{"compound": "HfNb2TiO8", "space_group": "Cmm2", "method": "DFT-r2SCAN", "density of states within about 0.4 eV of the Fermi energy [states/eV per atom]": 0.351, "spin polarisation in the vicinity of the Fermi level [%]": 79.14, "largest atomic spin magnetic moment [μ_B]": 0.649}
{"compound": "As2W", "space_group": "#12", "system": "(010) face, 4.9 Å thick film", "method": "DFT-HSE06", "work function [eV]": 4.88}
{"compound": "NaBH4", "space_group": "P42/nmc", "system": "(110) surface, 9.0 Å film", "method": "vdW-DF-C09", "remark": "doubtful: it includes the strain energy of another functional's geometry", "surface energy [J/m²]": 0.28}
{"compound": "BCdLiO3", "space_group": "#2", "system": "(110) face, 13.1 Å thick film", "method": "DFT-r2SCAN", "calculated Eg^dir [eV]": 2.896}
{"compound": "H4MgSr", "space_group": "#36", "system": "Sc_{Sr}, 1/8 substitution", "method": "DFT-PBEsol", "ΔE_sub [eV]": 1.28}
{"compound": "Mo5Se8Te2", "system": "sheet", "method": "DFT-PBEsol", "EA [eV]": 3.73}
{"compound": "In3La3Zn8", "space_group": "#12", "system": "Pb_{In} (8-fold site), 1/6 substitution", "method": "r2SCAN+SOC", "remark": "doubtful: it includes the strain energy of another functional's geometry", "ΔE_sub [eV]": 0.22}
{"compound": "N3PZn2", "space_group": "#36", "system": "Ni_{P}, x_Ni = 12.5%", "method": "DFT (LDA)", "net μ_spin per cell [μ_B]": 1, "largest atomic spin magnetic moment [μ_B]": 0.481}
{"compound": "Ca3Se4Sn", "space_group": "#123", "system": "(110) face, 5.9 Å thick film", "method": "DFT-r2SCAN", "calculated energy band gap [eV]": 2.03}
{"compound": "AgBr2I", "space_group": "#12", "system": "Hg_{Ag}, 1/8 substitution", "method": "DFT-HSE06", "calculated widest band gap in the vicinity of the Fermi level [eV]": 0.369, "calculated HOMO-LUMO energy gap ΔEHL [eV]": 0.000}
{"compound": "CoGeTi", "space_group": "#62", "system": "(100) face, 12.3 Å thick film", "method": "DFT-HSE06", "density of states within about 0.2 eV of the Fermi energy [states/eV per atom]": 0.231}
{"compound": "Mo4Nb5Ru", "space_group": "#123", "method": "DFT-r2SCAN", "density of states within about 0.2 eV of the Fermi energy [states/eV per atom]": 0.541}
{"compound": "Mg2Nb2O7", "space_group": "#12", "system": "(010) face, 8.7 Å thick film", "method": "DFT-r2SCAN", "EA [eV]": 3.16}
{"compound": "zircon-type HoO4V", "system": "(100) face, 3.6 Å thick film", "method": "PBEsol+U+SOC", "ionisation energy [eV]": 7.09}
{"compound": "Ca3CuPt3", "space_group": "#63", "system": "neutral V_{Ca} (14-fold site), 42 atoms/cell", "method": "DFT-PBEsol", "density of states within about 0.4 eV of the Fermi energy [states/eV per atom]": 0.434}
{"compound": "BaCu2Se2", "space_group": "Pnma", "method": "DFT-PBEsol", "a-axis lattice constant [Å]": 9.412, "unit-cell parameter b [Å]": 4.144, "length of lattice vector c [Å]": 10.64, "density ρ [g/cc]": 6.761, "average nearest-neighbor distance ⟨dNN⟩ [Å]": 2.581, "minimum atomic pair distance r_min [Å]": 2.424, "measured": "a = 9.594, b = 4.214, c = 10.775 Å (diffraction, on the paper's own axes)"}
{"compound": "AsCSc3", "space_group": "#63", "system": "La_{Sc} (14-fold site), x_La = 5.56%", "method": "HSEsol", "density of states within about 0.4 eV of the Fermi energy [states/eV per atom]": 0.528}
{"compound": "Au7Bi", "space_group": "#225", "system": "Sb_{Bi}, 1/4 substitution", "method": "OFR2", "remark": "doubtful: it includes the strain energy of another functional's geometry", "ΔE_sub [eV]": -0.19}
{"compound": "NbW3CN3", "space_group": "P-6m2", "method": "DFT-r2SCAN", "a-axis lattice constant [Å]": 5.801, "length of lattice vector c [Å]": 2.848}
{"compound": "FeSc5", "space_group": "#2", "method": "DFT (LDA)", "density of states within about 0.4 eV of the Fermi energy [states/eV per atom]": 1.277}
{"compound": "InPd2Zr3", "space_group": "#123", "method": "MACE-MPA-0 (machine-learned potential)", "elastic stiffness constant C44 [GPa]": 46.45, "Poisson's ratio νH in the Hill approximation": 0.374, "polycrystalline longitudinal elastic wave velocity vl [km s⁻¹]": 4.249, "transverse elastic wave velocity in the polycrystal [km s⁻¹]": 1.903, "elastic Debye temperature θD [K]": 236.6}
{"compound": "AgAu12In3", "space_group": "#38", "system": "neutral V_{In} (site 2 of 2), supercell size: 32 atoms, reference: pure elements", "method": "DFT-r2SCAN", "E_form [eV]": 1.10}
{"compound": "orthorhombic AlGdO3", "system": "Ge_{Al}, 1/8 substitution", "method": "DFT-PBEsol", "ΔE_sub [eV]": 5.37}
{"compound": "BaCaGe2Ni4", "space_group": "#187", "system": "(11-20) face, 6.1 Å thick film", "method": "DFT-r2SCAN", "remark": "doubtful", "density of states within about 0.2 eV of the Fermi energy [states/eV per atom]": 0.637}
{"compound": "MoRh2Ti3", "space_group": "#164", "system": "(10-10) face, 7.5 Å thick film", "method": "DFT-HSE06", "remark": "doubtful: it includes the strain energy of another functional's geometry", "surface energy [J/m²]": 2.74}
{"compound": "PbB2O3F2", "space_group": "P31m", "system": "sheet, 1 layer", "method": "rev-vdW-DF2", "remark": "doubtful", "ionisation energy [eV]": 11.00}
{"compound": "As2In5Sb3", "space_group": "#44", "method": "MACE-MPA-0 (machine-learned potential)", "lowest zone-center optical phonon frequency (negative if imaginary) [cm⁻¹]": 35.68}
{"compound": "Al4NiZn", "space_group": "#141", "method": "DFT-PBEsol", "elastic stiffness constant C33 [GPa]": 169.9, "elastic stiffness constant C44 [GPa]": 62.59, "Poisson's ratio νH in the Hill approximation": 0.272, "polycrystalline longitudinal elastic wave velocity vl [km s⁻¹]": 6.507, "transverse elastic wave velocity in the polycrystal [km s⁻¹]": 3.644, "elastic Debye temperature θD [K]": 479.9}
{"compound": "MnNi2Pt", "space_group": "#123", "system": "neutral O_{i}, 32 atoms/cell", "method": "N12", "density of states within about 0.4 eV of the Fermi energy [states/eV per atom]": 1.044, "spin polarisation in the vicinity of the Fermi level [%]": 7.17, "net μ_spin per cell [μ_B]": 37.96, "largest atomic spin magnetic moment [μ_B]": 3.328}
{"compound": "Cu3Ag4AuAl", "space_group": "Cm", "method": "DFT-r2SCAN", "density ρ [g/cc]": 10.31, "average nearest-neighbor distance ⟨dNN⟩ [Å]": 2.692, "a-axis lattice constant [Å]": 11.87, "unit-cell parameter b [Å]": 3.862, "length of lattice vector c [Å]": 8.357, "lattice parameter β (conventional cell) [degrees]": 134.7}
{"compound": "HfS4Se4Ti2Zr", "space_group": "#12", "method": "TPSS", "remark": "doubtful: it includes the strain energy of another functional's geometry", "enthalpy of formation [eV/atom]": -1.34}
{"compound": "Y4Ag", "space_group": "I4/mmm", "system": "neutral Ag interstitial, 25-atom cell, Ag-rich", "method": "DFT-r2SCAN", "E_form [eV]": 0.35}